Calculated properties

Within DFT (PBEsol), C15 NbCo2 (Fd-3m) is found to have a DOS within ~0.4 eV of EF of 1.567 states/eV per atom and a spin polarization near the Fermi level of -6.09 %.
Within DFT (PBEsol), MgCd3O4 (Pm-3m) is found to have a formation energy of -1.43 eV/atom.
Within DFT-LDA, the (001) surface of rutile HfO2 (P42/mnm) (4.8 Å film) is found to have an EA of 2.65 eV. Experiment gives HfO2 (phase not stated) an electron affinity of 2.7 eV.
The (100) surface of orthorhombic PdNiGeSi (Pmn2_1) (10.1 Å film) was studied in DFT (PBE), where its DOS within ~0.2 eV of EF equals 0.393 states/eV per atom.
The (11-20) surface of ferroelectric LiTaO3 (10.4 Å film) was studied in DFT (PBE), where its VBM depth below vacuum equals 6.64 eV.
V_Si (q = 0) (site 2 of 2) in orthorhombic NbTi3Si4 (Pmmm) (32-atom cell) was studied in DFT (PBE), where its mean outward relaxation of the nearest neighbours around the defect equals -0.030 angstrom and its maximum host-atom displacement equals 0.114 angstrom.
galena (PbS) (Fm-3m) was studied in DFT (PBE), where its calculated energy band gap equals 0.49 eV. When it is measured, the band gap is 0.41 eV (powder, diffuse reflectance).
Within r2SCAN meta-GGA, the (11-20) surface of rhombohedral MgCdTe2 (R3m) (4.6 Å film) is found to have a mean nearest-neighbor separation of 2.737 angstrom, a slab thickness between the outermost nuclei of 2.834 angstrom and a shortest nearest-neighbor distance of 2.718 angstrom.
chalcopyrite CuInSe2 (I-42d) was studied in HSE06 hybrid DFT, where its calculated minimum vertical band gap equals 0.666 eV. When it is measured, the band gap is 1.04 eV (chalcopyrite, 300 K).
Within r2SCAN meta-GGA, Zr substituting for In (site 1 of 2) in defect chalcopyrite HgIn2Te4 (I-4) (25% Zr) is found to have an a of 6.364 angstrom, a lattice parameter c of 12.73 angstrom, a ⟨dNN⟩ (dopant site, 4-fold coordination) of 2.780 angstrom and a lattice volume change on a per-atom basis of 1.463 %.
rhombohedral Ga2AsBi (R3m) was studied in DFT-LDA, where its DOS within ~0.2 eV of EF equals 0.113 states/eV per atom.
The (001) surface of K2MgH2F2 (I4/mmm) (6.6 Å film) was studied in DFT (PBEsol), where its surface formation energy equals 0.14 J m⁻².
The (001) surface of tetragonal Li2PtF6 (P4_2/mnm) (18.3 Å film) was studied in HSE06@PBE, where its EA equals 3.93 eV.
Cl_P in ThCr2Si2-type LaCo2P2 (25% Cl) was studied in DFT (PBEsol), where its DOS within ~0.4 eV of EF equals 0.822 states/eV per atom.
Within GLLB-SC, the (11-20) surface of InGaPAs (P3m1) (8.3 Å film) is found to have a calculated minimum vertical band gap of 2.429 eV.
V_N (q = 0) (next to 2 Si) in rhombohedral Zr3Si3N8 (R3) (28-atom cell) was studied in DFT (PBEsol), where its calculated largest energy gap near the Fermi level equals 0.730 eV and its calculated E_LUMO − E_HOMO equals 0.171 eV.
The (10-10) surface of trigonal PtTe2 (P-3m1) (3.5 Å film) was studied in PET-OMat-S (machine-learned potential), where its surface formation energy equals 0.26 J m⁻².
A neutral Cd-on-Mg antisite in MgCdSe2 (R3m) (28-atom cell, from the pure elements) was studied in r2SCAN meta-GGA, where its defect formation enthalpy ΔHf equals 1.40 eV.
Within DFT (PBE), the (11-20) surface of trigonal PdNi2 (P-3m1) (5.3 Å film) is found to have a mean nearest-neighbor separation of 2.437 angstrom, a slab thickness between the outermost nuclei of 4.188 angstrom and a shortest nearest-neighbor distance of 2.369 angstrom.
Within r2SCAN meta-GGA, a nanosheet of Pb2SeS (remark: doubtful: the cell and its end members may not have kept one structure) is found to have an enthalpy of mixing from the two-dimensional end members PbSe and PbS of the same structure type of 10.17 meV per atom.
Within r2SCAN meta-GGA, trigonal In4ScAlAs6 (P3m1) is found to have a formation energy of -0.53 eV/atom.
Within DFT (PBE), orthorhombic MgInAlO4 (Imma) is found to have a calculated largest energy gap near the Fermi level of 2.661 eV and a calculated E_LUMO − E_HOMO of 2.661 eV.
The (100) surface of B3NP2 (Imm2) (4.5 Å film) was studied in r2SCAN meta-GGA, where its surface formation energy equals 1.53 J m⁻².
Within PW91, the (001) surface of TiO2(B) (C2/m) (12.5 Å film) is found to have a VBM depth below vacuum of 6.77 eV. When TiO2 (P42/mnm) is measured, the ionisation energy is 7.36 eV (single crystal, (001) face, photoelectron spectroscopy).
Within PBE+D3, the (001) surface of In2PAs (P213) (11.1 Å film) is found to have a calculated minimum vertical band gap of 0.551 eV.
Within DFT (PBEsol), orthorhombic Ge3Si (Pmn2_1) is found to have an a of 3.957 angstrom, a unit-cell edge length b of 6.533 angstrom, a lattice parameter c of 6.851 angstrom, a theoretical density of 4.612 g/cc, a mean nearest-neighbor separation of 2.406 angstrom and a Si–neighbour distance averaged over the 4 closest atoms of 2.408 angstrom.
Within HSE06@PBE, the (010) surface of monoclinic In3AlP4 (Cm) (6.2 Å film) is found to have an EA of 4.44 eV.
The (001) surface of cubic CoGe (6.9 Å film) was studied in DFT (PBE) (remark: doubtful), where its work function φ equals 4.46 eV.
Within HSE06@PBE, the (001) surface of B1 RbCl (6.5 Å film) is found to have a calculated energy band gap of 6.02 eV. In the lab, bulk RbCl (NaCl type, Fm-3m) shows a band gap of 8.2 eV.
A nanosheet of rhombohedral CdCl2 (R-3m) (1 layer) was studied in HSE06@PBE, where its VBM depth below vacuum equals 8.95 eV.
Within PET-OMat-S (machine-learned potential), the (100) surface of orthorhombic MnCoAs (Pmm2) (12.4 Å film) is found to have a surface formation energy of 1.13 J m⁻².
monoclinic Mg2Ge2As3P (C2) was studied in DFT (PBE), where its me* equals 0.08 m_0.